Computed values

| Crystal | Space group | Case | Functional | Remark | Calculated minimum direct energy gap [eV] | experiment |
|---|---|---|---|---|---|---|
| Ga3N2P | P3m1 | (11-20) surface, 5.1 Å film | DFT-HSE06 | - | 1.934 | - |
| Pd<sub>2</sub>S<sub>3</sub>Se (100) surface | No. 4 | thickness t = 11.5 Å | DFT-HSE06 | - | 1.587 | - |
| Na<sub>2</sub>PtSe<sub>2</sub> (100) surface | No. 36 | thickness t = 3.7 Å | DFT-HSE06 | - | 1.895 | - |
| ZrTeS4 | P2/m | sheet, 1 layer | optB86b-vdW | - | 1.269 | - |
| Cu<sub>2</sub>Rb<sub>2</sub>S<sub>4</sub>Zr | No. 12 | - | DFT-HSE06 | - | 0.904 | - |
| AsF<sub>5</sub>Fr<sub>2</sub>O | No. 107 | - | HISS | - | 6.206 | - |
| Cu2TeBr6 | R-3 | sheet, 1 layer | HSE06+D3 | - | 2.637 | - |
| Ba<sub>2</sub>Hf<sub>3</sub>O<sub>8</sub> (110) surface | No. 12 | thickness t = 17.1 Å | DFT-HSE06 | - | 5.080 | - |
| H<sub>4</sub>MgSr (010) surface | No. 36 | thickness t = 19.9 Å | sX-LDA | - | 3.613 | - |
| Pb<sub>2</sub>STe (001) surface | No. 12 | thickness t = 21.5 Å | HISS | - | 1.052 | - |
| O<sub>2</sub>Zn | No. 205 | - | PBEsol+U | - | 2.747 | - |
| HNa<sub>2</sub>PZn (010) surface | No. 11 | thickness t = 9.9 Å | HSE12 | - | 2.708 | - |
| La2PAs | R-3m | (11-20) surface, 8.5 Å film | DFT-r2SCAN | - | 0.645 | - |
| As2Se3 | C2/m | sheet, 1 layer | HSE06@PBE | - | 1.384 | bulk As2Se3 (phase not stated): smallest direct gap 2.2 eV (single crystal, optical absorption and photoconduction) |
| AlBaGaTe<sub>4</sub> (100) surface | No. 125 | thickness t = 12.6 Å | HSE12 | - | 2.448 | - |
| Cu2O3 | Fdd2 | (110) surface, 14.9 Å film | DFT-PBEsol | doubtful: the gap is so narrow that the bands may be crossed or inverted | 0.048 | - |
| Ag<sub>2</sub>HgI<sub>4</sub> (101) surface | No. 121 | thickness t = 17.0 Å | DFT-HSE06 | - | 2.561 | Ag2HgI4 (I-4): band gap 2.45 eV (nanostructure, diffuse reflectance) |
| AsBaCaF | - | (101)-oriented slab, film thickness ~8 Å, plane indexed on the ordered lattice, Cd replacing the outermost Ca atoms | sX-LDA | - | 1.640 | - |
| LiLuSTe | P3m1 | (11-20) surface, 12.2 Å film | DFT-HSE06 | - | 2.928 | - |
| Cl<sub>6</sub>Cs<sub>2</sub>HgPd | No. 139 | - | HSE03 | - | 2.767 | - |
| AuBi<sub>2</sub>Cs<sub>3</sub>Rb<sub>2</sub> (10-10) surface | No. 166 | thickness t = 5.5 Å | HISS | doubtful: the gap is so narrow that the bands may be crossed or inverted | 0.047 | - |
| HfSe | No. 109 | - | r2SCAN+rVV10 | doubtful: the gap is so narrow that the bands may be crossed or inverted | 0.049 | - |
| SnSi2Ge3 | Cmc21 | - | DFT-HSE06 | doubtful | 0.215 | - |
| Cd<sub>2</sub>H<sub>2</sub>O<sub>3</sub> | No. 164 | 2D sheet, 1L | MGGAC | - | 1.837 | - |